Formula; Space group; Case; experimental value; Functional; Least direct gap by G0W0 from r2SCAN [eV]; Excess of the least direct gap over the band gap by G0W0 from r2SCAN [eV]
wurtzite zinc telluride; -; -; ZnTe (P63mc): band gap = 2.3 eV (nanostructure, micro-photoluminescence of single nanowires at room temperature); G0W0 from r2SCAN; 2.55; 0.00
CdSb2O6; P-31m, No. 162; start: r²SCAN; -; G0W0 from r2SCAN; 4.35; 0.30
NaInS2; R-3m; -; -; G0W0 from r2SCAN; 3.52; 0.24
LiSrN; P4/nmm, No. 129; start: r²SCAN; -; G0W0 from r2SCAN; 1.97; 0.00
Ga2TeSe2; I41md; -; -; G0W0 from r2SCAN; 3.19; 0.18
zinc carbodiimide; R3m, No. 160; -; -; G0W0 from r2SCAN; 5.45; 0.58
KCdAs; P4/nmm, No. 129; start: r²SCAN; -; G0W0 from r2SCAN; 1.03; 0.00
scandium orthoaluminate; R3m, No. 160; -; -; G0W0 from r2SCAN; 7.11; 0.04
Na2SnS3; C2/c, No. 15; start: r²SCAN; -; G0W0 from r2SCAN; 3.03; 0.11
RbAsH2; Pc, No. 7; start: r²SCAN; -; G0W0 from r2SCAN; 3.99; 0.21
Li3VS4; I-42m, No. 121; -; -; G0W0 from r2SCAN; 3.32; 0.15
calcium nitride fluoride; Fd-3m, No. 227; -; -; G0W0 from r2SCAN; 3.58; 0.00
PtSiS; P213, No. 198; -; -; G0W0 from r2SCAN; 2.21; 0.24
platinic oxide; Pnma, No. 62; -; -; G0W0 from r2SCAN; 2.18; 0.23
orthorhombic perovskite strontium zirconium trioxide; Pnma, No. 62; -; -; G0W0 from r2SCAN; 5.94; 0.03
double perovskite barium lutetium tantalate; -; -; -; G0W0 from r2SCAN; 5.53; 0.03
orthorhombic distrontium silicide; Pnma, No. 62; start: r²SCAN; -; G0W0 from r2SCAN; 0.94; 0.00
defect chalcopyrite cadmium selenogallate; -; -; smallest direct gap = 2.41 eV (optical absorption); G0W0 from r2SCAN; 2.79; 0.00
Rb2MgCdI6; Fm-3m; start: r²SCAN; -; G0W0 from r2SCAN; 2.38; 0.00
CaPbSb2Br4; P3m1, No. 156; start: r²SCAN; -; G0W0 from r2SCAN; 1.94; 0.00
MgCdGeSe4; Pnma, No. 62; start: r²SCAN; -; G0W0 from r2SCAN; 2.06; 0.00
K2Th2P3F; P-6m2, No. 187; -; -; G0W0 from r2SCAN; 1.93; 0.24
GeTe3I2; P-3m1; start: r²SCAN; -; G0W0 from r2SCAN; 1.27; 0.17
Be2(BO3)F; R32, No. 155; -; -; G0W0 from r2SCAN; 10.13; 0.03